Computed values

1. AgYTe2 in R3m, no. 160: r2SCAN+D3 V/N 31.7 Å³ per atom
2. tetradymite-type Sb2Te2Se in R-3m, no. 166: r2SCAN+D4 V/N 31.3 Å³ per atom [observed: volume 30.32 Å³/atom (302 K, diffraction)]
3. TiO(OH)2 in Cm: r2SCAN+rVV10 V/N 9.6 Å³ per atom
4. CrSBr in F-43m, no. 216: r2SCAN+rVV10 formation energy -1.04 eV atom⁻¹
5. K3P2Cl9 in P321: DFT-PBE D_calc 1.76 g/cm³, decomposition energy ΔEd (compound minus competing phases) 60 meV per atom, energy of cohesion 2.83 eV atom⁻¹
6. Rb3KBr4 in Pm-3m, no. 221: DFT-r2SCAN D_calc 3.17 g/cm³, decomposition energy ΔEd (compound minus competing phases) 6 meV per atom, energy of cohesion 3.03 eV atom⁻¹
7. CsAgTe in I4/mmm: DFT-r2SCAN V/N 53.3 Å³ per atom
8. KCuTe in P4/nmm: r2SCAN+rVV10 formation energy -0.62 eV atom⁻¹